Simulation summary

RPBE gives Ni2NCl [P3m1] a formation energy from the elements of 0.13 eV per atom.

GGA-PBEsol predicts that CuAlSb4O12 [P2/m] has a magnetic moment of 0.01 μ_B/atom.

Experimentally, SrTiO3 (perovskite, Pm-3m) at ambient pressure has a smallest direct gap of 3.75 eV (ellipsometry). GW (G0W0@LDA) predicts that SrTiO3 [P4mm] (under 20 GPa) has a calculated minimum direct energy gap of 3.937 eV.

GGA-PBE gives Zr5AgSb3 [P6_3/mcm] (uniaxial strain ∥ [11-20]: -0.8%) a volume of 21.5 A^3/atom.

MACE-MPA-0 (machine-learned potential) gives BeZnS2 [R3m] (biaxially strained by +2% in the (0001) plane) a volume of 17.9 A^3/atom.

PET-OMAD-S (machine-learned potential) gives PtCoNi2Si4 [Pm] (uniaxial strain ∥ [010]: -0.8%) a volume of 12.5 A^3/atom.

Experiment gives SnS2 (P-3m1) a C33 of 39 GPa (2H (also labelled 1T), trigonal berndtite, single crystal, 295 K, rho*v_L^2 from time-domain Brillouin scattering velocity). vdW-DF-C09 gives 1T-SnS2 an elastic tensor component C33 of 37.13 GPa, an elastic tensor component C44 of 15.67 GPa and a ν_VRH of 0.238.

GGA-PBE gives Ni4GeSi3 [Pm] (uniaxial strain ∥ [100]: +1%) a density of states within about 0.2 eV of the Fermi energy of 0.306 states/eV per atom, a strain energy of 0.692 meV/atom and a uniaxial stress (tension positive) of 1.873 GPa.

Experimentally, unstrained BeS (F-43m) has a band gap of 5.5 eV. GW (G0W0@PBE) predicts that B3 BeS (uniaxial strain ∥ [001]: -0.75%) has a calculated band-gap energy of 4.49 eV.

GGA-PBE predicts that ilmenite-type ZnGeO3 [R-3] (+2% uniaxial strain along [1-100]) has a volume of 10.4 A^3/atom.

PBE+D3(BJ) gives WS2 [P6_3/mmc] ((0001) biaxial strain, ε_∥ = +3%, ε_⊥ = 0) a strain energy of 27.70 meV/atom and an average in-plane normal stress (+ tensile, − compressive) of 8.159 GPa.

revPBE gives beta-Si3N4 (remark: doubtful: it includes the strain energy of another functional's geometry) a relative energy E_rel (reference: Fd-3m structure) of -136.0 meV/atom.

WC gives anti-Ruddlesden-Popper Ca4Sb2O [I4/mmm] ((001) biaxial strain, ε_∥ = -3%, ε_⊥ = 0) a calculated minimum direct energy gap of 0.986 eV.

GGA-PBEsol predicts that Pb6SSe2Te3 [C2/m] ((001) biaxial strain, ε_∥ = +3.6%, ε_⊥ = 0) has a strain energy of 25.03 meV/atom and an average in-plane normal stress (+ tensile, − compressive) of 3.425 GPa.

HSE gives a free-standing 2D crystal of GeI2 an IP of 6.50 eV.

GGA-PBEsol predicts that Cu3Mg3P4 [P-43m] has a crystallographic density D_x of 3.680 g cm⁻³, an average nearest-neighbor distance ⟨d_NN⟩ of 2.397 Å, a unit cell dimension a of 5.592 Å and an average Mg-site bond length (8 nearest neighbors) of 2.682 Å.